First-principles data

At the PBE+D3(BJ) level, a 2D sheet of InGa5Te6 in Cm (number of layers: 1) shows an ionization potential of 5.32 eV.
At the SevenNet-l3i5 (machine-learned potential) level, a neutral F interstitial in LiIO3 in P63 (30-atom cell, from the pure elements) shows a defect formation energy of -0.44 eV.
According to rev-vdW-DF2, a 2D sheet of GeBiSbTe4 in R3m (number of layers: 1) has an energy of formation of -0.09 eV per atom.
According to SevenNet-l3i5+D3(BJ) (machine-learned potential), the (0001) face of ScInO3 in R-3 (14.5-Å-thick slab) has a surface energy of 1.35 J/m².
According to r2SCAN+rVV10, Pt3PdGeSi3 in Pm has a density of states within about 0.4 eV of the Fermi level of 0.256 states/eV per atom.
At the PBE+D3(BJ) level, neutral antisite tellurium on the tantalum sublattice in TaMoS2Te2 in P-6m2 (24-site supercell) (remark: doubtful) shows a density of states within about 0.4 eV of the Fermi level of 0.384 states/eV per atom.
At the rev-vdW-DF2 level, a 2D sheet of TaSnS4 in P2/m (number of layers: 1) shows a cleavage energy of 0.38 J/m².
According to PBE+U, Ca2Mn3O8 in C2/m (remark: not the ground state) has a largest spin moment on one atom of 3.111 μB. Measurements on it find an ordered moment of 2 μB (for Mn, 4 K, neutron powder diffraction).
At the PBEsol level, a neutral missing silicon atom in GeSiN2O in P21 (30-site supercell) shows a net spin moment of the cell of 3.998 μB and a largest spin moment on one atom of 0.674 μB.
According to PBEsol, lithium replacing cadmium in CaCd2P2 in P-3m1 (1 of 12 replaced) has a lattice constant a of 4.231 Å, a lattice constant c of 6.918 Å, a mean distance from the doped site to its 7 nearest neighbours of 2.759 Å and a change in volume per atom of -1.106 %.
At the PBEsol level, a neutral O interstitial in Cu2GaBSe4 in I-4 (32-atom cell) shows a computed widest gap near the Fermi level of 0.996 eV and a computed gap between filled and empty levels of 0.996 eV.
According to LDA, the (100) face of Pb2SnSe3 in I4/mmm (8.6-Å-thick slab) has an electron affinity of 4.05 eV.